Computed values

iron iridium boride FeIrB (Fdd2, #43) by DFT-PBEsol => electronic density of states near the Fermi level (within about 0.4 eV) 0.657 states/eV per atom, near-E$_F$ spin polarization -32.04 %, largest single-site spin moment (m$_{max}$) 2.298 μB
Y2Au3Ga4Al (C222) by optB88-vdW => electronic density of states near the Fermi level (within about 0.4 eV) 0.369 states/eV per atom
ytterbium copper arsenide YbCuAs$_2$ (P4/nmm, #129) by DFT-r2SCAN (remark: doubtful) => cell parameter a 3.896 Å; vs experiment: a = 3.841, c = 9.729 Å (ZrCuSi2 type, 20 K, neutron powder diffraction)
hafnium tantalum nickel silicide HfTaNiSi$_2$ (C2/m, #12), (0 1 0) surface, d$_{slab}$ = 7.6 Å by DFT (LDA) (remark: doubtful: it includes the strain energy of another functional's geometry) => surface formation energy 2.88 J/m2
magnesium cobalt germanide MgCoGe (P4/nmm, #129), (1 0 0) surface, d$_{slab}$ = 9.6 Å by HISS => work function φ 4.19 eV
Zr$_4$GaPN$_2$(11$\bar{2}$0) (P$\bar{6}$m2, #187), d$_{slab}$ = 6.6 Å by PET-OMat-S (machine-learned potential) => surface formation energy 1.60 J/m2
diyttrium carbide(11$\bar{2}$0) (P$\bar{3}$m1, #164), d$_{slab}$ = 3.5 Å by r2SCAN+SOC => work function φ 2.40 eV; vs experiment: Y2C (R-3m): work function = 2.9 eV (polycrystal, photoelectron spectroscopy)
CaAg$_3$Ga$_2$ intermetallic (P6/mmm, #191), neutral V$_{\mathrm{Ga}}$, 36-atom host supercell, chemical potentials taken from the elemental phases by DFT-PBEsol => formation energy 0.93 eV
PdBiS (P213) by DFT-r2SCAN => cell parameter a 6.347 Å
cesium palladium antimonide Cs$_2$PdSb$_2$ (Cmcm, #63), (0 1 0) surface, d$_{slab}$ = 22.6 Å by LAK => ionization potential (IP) 2.36 eV
GaAl3P2Sb2 (Cm), (010) surface, 4.1 Å film by DFT-r2SCAN => surface formation energy 0.57 J/m2
TiNi$_2$Cu intermetallic (Pmmn, #59), (1 0 0) surface, d$_{slab}$ = 8.3 Å by EAM (force field) => surface formation energy 1.67 J/m2
MgZrRhGa intermetallic (F$\bar{4}$3m, #216) by DFT-r2SCAN => cell parameter a 6.476 Å, ρ 7.046 g/cc, mean nearest-neighbour distance 2.804 Å, mean Zr–neighbor distance (8 nearest neighbors) 2.804 Å
lanthanum yttrium oxide LaY$_3$O$_6$ (R3, #146), Sr$_{\mathrm{La}}$, 1 out of 4 by DFT-r2SCAN => energy of substitution 4.04 eV
ZrGa$_2$Al intermetallic (I$\bar{4}$m2, #119), neutral V$_{\mathrm{Zr}}$, 36-atom host supercell, chemical potentials taken from the elemental phases by DFT-HSE06 (remark: doubtful: it includes the strain energy of another functional's geometry) => formation energy 3.21 eV
ordered Cs$_{0.5}$Rb$_{1.5}$NaAs (P3m1, #156) by DFT-HSE06 => mean atomic volume 37.8 Å3/atom
zirconium ruthenium germanide ZrRuGe (Pnma, #62) by DFT-r2SCAN => mean atomic volume 16.8 Å3/atom
lutetium scandium oxide LuScO$_2$ (R$\bar{3}$m, #166) by r2SCAN+rVV10 => mean atomic volume 15.7 Å3/atom
SrFeGa$_4$ intermetallic (Pmma, #51), Ge$_{\mathrm{Ga}}$ (4-fold site), 1 out of 16 by DFT-r2SCAN (remark: doubtful: a label or description may not fit the structure that was computed) => ⟨d⟩ from the doped site to its 2 NNs 2.260 Å
Ga$_3$Al$_3$As$_2$Sb$_4$ (Pm, #6), neutral V$_{\mathrm{Al}}$ (site 3 of 3), simulation box of 24 atoms by DFT-PBEsol => calculated occupied-unoccupied gap 0.000 eV
LaPt$_2$Al$_3$ intermetallic (P6/mmm, #191), neutral V$_{\mathrm{La}}$, simulation box of 36 atoms by HSE12 => electronic density of states near the Fermi level (within about 0.4 eV) 0.376 states/eV per atom
barium lanthanum aluminum oxide BaLaAl$_2$O$_6$ (Fm$\bar{3}$m, #225), neutral V$_{\mathrm{O}}$, 40-atom host supercell, chemical potentials taken from the elemental phases by r2SCAN+D3(BJ)-ATM => formation energy 0.22 eV
Zr$_2$IrZn intermetallic (P2$_1$/m, #11), (0 0 1) surface, d$_{slab}$ = 12.2 Å by DFT-r2SCAN => work function φ 3.07 eV
Ti$_2$GaC MAX phase, Pt$_{\mathrm{Ga}}$, 1 out of 8 by DFT (LDA) (remark: doubtful: it includes the strain energy of another functional's geometry) => energy of substitution 0.28 eV